Calculated properties

The (11-20) surface plane of AgIrLa$_{2}$ (space group R-3m, rhombohedral) (4.2 Å slab) was studied in HISS, where its computed E$_{g}$ equals 0.00 eV.
The (10-10) surface plane of MnNiSn (space group P6$_{3}$/mmc, hexagonal) (11.2 Å slab) was studied in r2SCAN, where its computed E$_{g}$ equals 0.00 eV.
The (100) surface plane of CuK$_{2}$O$_{2}$ (space group I4/mmm, tetragonal) (7.7 Å slab) was studied in HSE06 (remark: doubtful), where its computed E$_{g}$ equals 0.27 eV.
Within HSE06, the (001) surface plane of CdO (cadmium(II) oxide) (space group Fm-3m, cubic) (21.2 Å slab) is found to have a computed E$_{g}$ of 0.90 eV. Experiment gives bulk CdO (Fm-3m) a band gap of 0.8 eV.
Within HSE06+D3, a two-dimensional (2D) nanosheet of SSe$_{5}$Zr$_{3}$ (space group P31m, trigonal) (1-layer) is found to have a computed E$_{g}$ of 1.32 eV.
Within rev-vdW-DF2, a sheet of TiSnS3Se (space group Pm) (2 layers) is found to have a computed E$_{g}$ of 0.37 eV.
Within HSE06, a (110)-cut slab of Au$_{8}$Pd (approx. thickness: 12 Å, orientation: {100} (parent cubic basis), substitution: Li for outermost Au) is found to have a computed E$_{g}$ of 0.00 eV.
Within HSE06, CrPt$_{5}$ (space group P4/mmm, tetragonal) is found to have a computed E$_{g}$ of 0.00 eV.
AuPb$_{3}$ (space group I-42m, tetragonal) was studied in HSE06, where its computed E$_{g}$ equals 0.00 eV. Measurements on AuPb3 (I-42m) find a band gap of 0 eV (tetragonal, a metal, no gap).
The (001) surface plane of Bi$_{2}$CSc$_{2}$Ti$_{2}$ (space group I4/mmm, tetragonal) (22.3 Å slab) was studied in mBEEF, where its computed E$_{g}$ equals 0.00 eV.
Within HSE06, a (110)-cut slab of AgBiMg (thickness ≈ 12 Å, Cu substituted for the outermost Ag) is found to have a computed E$_{g}$ of 0.00 eV.
Within HSE06, the (100) surface plane of Ag$_{5}$Ba$_{6}$Pd (space group Cmmm, orthorhombic) (8.4 Å slab) is found to have a computed E$_{g}$ of 0.00 eV.